Calculated properties

Calculations on LiO$_{3}$Sb (space group R$\bar{3}$) (-1.5% biaxial strain parallel to (11$\bar{2}$0)) with PET-OMAD-S+D3(BJ) (machine-learned potential) yield a volume of 10.7 Å³/atom. As measured, unstrained LiO3Sb (Pnna) has a volume of 10.78 Å³/atom (diffraction). With AM05, we obtain for ordered Hg$_{0.75}$Zn$_{0.25}$Se$_{0.25}$Te$_{0.75}$ (space group R3m) a volume of 31.1 Å³/atom.